We ran r²SCAN on stannite-type CZGeS and found that its calculated lowest direct band-gap energy E_dir is 0.814 eV. Experiment gives Cu2ZnGeS4 (I-42m) a band gap of 2.25 eV (stannite, 300 K, direct).
We ran r²SCAN on orthorhombic germanium(II) sulfide [Pnma, #62] (uniaxially strained by +2% along [010], zero transverse strain) and found that its calculated lowest direct band-gap energy E_dir is 1.585 eV. In the lab, unstrained GeS (Pnma) shows a smallest direct gap of 1.59 eV (single crystal, 295 K, photoreflectance).
We ran HSE on brookite (titanium(IV) oxide) (+3% equibiaxial strain in (100)) and found that its calculated lowest direct band-gap energy E_dir is 4.066 eV. In experiments on unstrained TiO2 (brookite, Pbca), the band gap is 3.2 eV (approximate).
We ran HSE on titanium orthosilicate [Cmmm, #65] and found that its calculated lowest direct band-gap energy E_dir is 2.557 eV.
We ran HSE on GeSnO4 [Cmmm, #65] and found that its calculated lowest direct band-gap energy E_dir is 2.807 eV.
We ran HSE06@PBE on defect chalcopyrite zinc indium selenide and found that its calculated lowest direct band-gap energy E_dir is 1.698 eV. Measurements on it find a smallest direct gap of 1.82 eV (thiogallate, 300 K, optical).
We ran HSEsol on PbK4CTe [R3m, #160] and found that its calculated lowest direct band-gap energy E_dir is 1.892 eV.
When In2GeSiO7 [Cm, #8] is calculated with HSE, the calculated lowest direct band-gap energy E_dir is 4.384 eV.
When Sn2SiGeO8 [Pmmm, #47] is calculated with PBE+D3(BJ), the calculated lowest direct band-gap energy E_dir is 1.114 eV.
When ScInO3 [R32] (+1.6% uniaxial strain along [11-20]) is calculated with GGA-PBE, the calculated lowest direct band-gap energy E_dir is 3.114 eV.
We ran HSE on GaInSc2O6 [P-3m1, #164] and found that its calculated lowest direct band-gap energy E_dir is 3.503 eV.
We ran HSE06@PBE on SnSrBr4 [P4/nmm, #129] and found that its calculated lowest direct band-gap energy E_dir is 3.658 eV.